First-principles data

| Compound | Space group | Case | Functional | Remark | Result | measured |
|---|---|---|---|---|---|---|
| In$_2$BaO$_4$ | #141 | fluorine on the oxygen site, 1 in 16 | HSE | - | calculated largest energy gap near the Fermi level 2.590 eV; calculated E$_{LUMO}$ − E$_{HOMO}$ 0.000 eV | undoped In2BaO4 (monoclinic, P21/c): band gap = 2.8 eV (powder, diffuse reflectance) |
| AuAgS | #11 | phosphorus on the sulfur site, 1 in 12 | HSE06+D3(BJ) | doubtful: it includes the strain energy of another functional's geometry | substitution energy 1.26 eV | - |
| LaNa$_2$SbTe$_3$S | #6 | - | r²SCAN | - | bulk modulus 28 GPa | - |
| Li2ClBr | P-4m2 | neutral Br vacancy, 32-atom cell | GGA-PBEsol | - | cell spin magnetic moment 0.999 μ_B; maximum local spin moment 0.014 μ_B | - |
| C15 ytterbium dialuminide | - | neutral aluminum vacancy, 24-atom cell, Yb-rich | BEEF-vdW | - | E$_{form}$ 1.00 eV | - |
| γ2-Al$_8$Mn$_5$ | - | - | HSE12 | - | density of states N(E) averaged over approximately E$_F$ ± 0.4 eV 0.339 states/eV per atom; spin polarization P close to the Fermi level -26.98 %; maximum local spin moment 3.741 μ_B | - |
| Al$_4$InPSb$_4$ | #82 | (100) facet, 19.2 Å film | HSE12 | - | electron affinity χ 4.15 eV | - |
| Cu$_3$La$_4$S$_4$O$_4$ | #42 | - | r²SCAN | - | lattice parameter a 8.008 Å; cell length b 8.008 Å; c 16.64 Å | - |
| Lu$_3$Y$_2$LaO$_9$ | #8 | neutral lutetium vacancy (site 2 of 3), 30-atom cell | DD-r2SCANH | doubtful | calculated largest energy gap near the Fermi level 2.781 eV | - |
| rock-salt magnesium selenide | #225 | gallium on the magnesium site, 1 in 16 | PET-OMAD-S (machine-learned potential) | - | substitution energy 2.23 eV | - |
| A15 Mo3Pt | Pm-3n | Pd substituting for Pt, 1 in 8 | r²SCAN | - | lattice parameter a 4.983 Å; ⟨d⟩ from the doped site to its 12 NNs 2.780 Å; atomic volume change ΔΩ/Ω$_0$ -0.101 % | - |
| ZnPd$_6$W | #123 | neutral palladium-on-tungsten antisite defect, 32-atom cell | WC | - | density of states N(E) averaged over approximately E$_F$ ± 0.4 eV 0.689 states/eV per atom | - |
| TlAsSe3 | P2_1, monoclinic | - | r²SCAN | - | calculated largest energy gap near the Fermi level 1.308 eV; calculated E$_{LUMO}$ − E$_{HOMO}$ 1.308 eV | - |
| Ga$_4$SeS$_3$ | #187 | - | HSE06+D3(BJ) | - | calculated largest energy gap near the Fermi level 2.155 eV; calculated E$_{LUMO}$ − E$_{HOMO}$ 2.155 eV | - |
| Al$_3$Pt$_4$MgCa$_2$ | #115 | zinc on the magnesium site, 1 in 4 | r²SCAN | - | substitution energy 0.12 eV | - |
| FeVSb | #194 | - | HSE | doubtful: it includes the strain energy of another functional's geometry | E$_f$ 0.15 eV per atom | - |
| Ga$_6$InAs$_6$Sb | #8 | neutral arsenic-on-gallium antisite defect (site 6 of 6), 42-atom cell, from the pure elements | HSE | doubtful: it includes the strain energy of another functional's geometry | E$_{form}$ 2.22 eV | - |
| Cr$_6$ZrGe$_6$ | #191 | (10$\bar{1}$1) facet, 7.6 Å film | GGA-PBEsol | doubtful | surface energy γ 1.93 J m⁻² | - |
| ZnAu$_3$Y$_4$ | #123 | neutral zinc vacancy, 32-atom cell | r²SCAN | - | mean outward NN displacement Δr around the defect -0.039 Å; maximum host-atom displacement 0.189 Å | - |
| Nb$_4$SbSe$_8$ | #216 | (001) facet, 10.6 Å film | vdW-DF2 | doubtful: it includes the strain energy of another functional's geometry | surface energy γ 0.22 J m⁻² | - |
| L12 Pd$_3$Ti | #221 | vanadium on the titanium site, 1 in 8 | WC | - | spin polarization P close to the Fermi level 30.35 %; maximum local spin moment 1.746 μ_B | - |
| Zr$_6$C$_3$O$_2$ | #12 | - | GGA-PBEsol | - | E$_f$ -1.64 eV per atom | - |
| GaIn$_4$N$_5$ | #82 | carbon on the nitrogen site (next to 4 In), 1 in 15 | SevenNet-l3i5+D3(BJ) (machine-learned potential) | - | substitution energy 2.58 eV | - |
| Hf3S4Se2 | P31m | sheet, 2 layers | rVV10 | - | ionization energy 6.13 eV | - |
| La$_2$CaO$_4$ | #227 | nitrogen on the oxygen site, 1 in 32 | WC | doubtful: it includes the strain energy of another functional's geometry | substitution energy 5.32 eV | - |
| Si$_2$Se | - | bismuth on the selenium site in a sheet, 1 in 16 | HSE | doubtful | electron affinity χ 4.48 eV | - |
| V11Pt | Immm | (001) surface, 18.7 Å film | GGA-PBEsol | - | surface energy γ 3.11 J m⁻² | - |
| In$_5$NAs$_3$Sb | #160 | (11$\bar{2}$0) facet, 8.4 Å film | HSE | - | electron affinity χ 4.29 eV | - |
| NbFePb$_2$O$_6$ | #38 | neutral oxygen self-interstitial, 30-atom cell | r²SCAN | not the ground state | density of states N(E) averaged over approximately E$_F$ ± 0.4 eV 0.193 states/eV per atom; spin polarization P close to the Fermi level 38.75 %; cell spin magnetic moment 13.08 μ_B; maximum local spin moment 3.702 μ_B | - |
| La2YIn3Se6 | C2/m | - | HSE | - | E$_f$ -1.51 eV per atom | - |
| Ti6PtSn | Pm-3 | Au substituting for Pt, 1 in 4 | BEEF-vdW | doubtful: it includes the strain energy of another functional's geometry | substitution energy 1.07 eV | - |
| Co2Pd6Ni | Fmmm | - | HSE | doubtful: the cells may be in different spin or electronic states, so their differences needn't come from the stated change | maximum local spin moment 2.419 μ_B | - |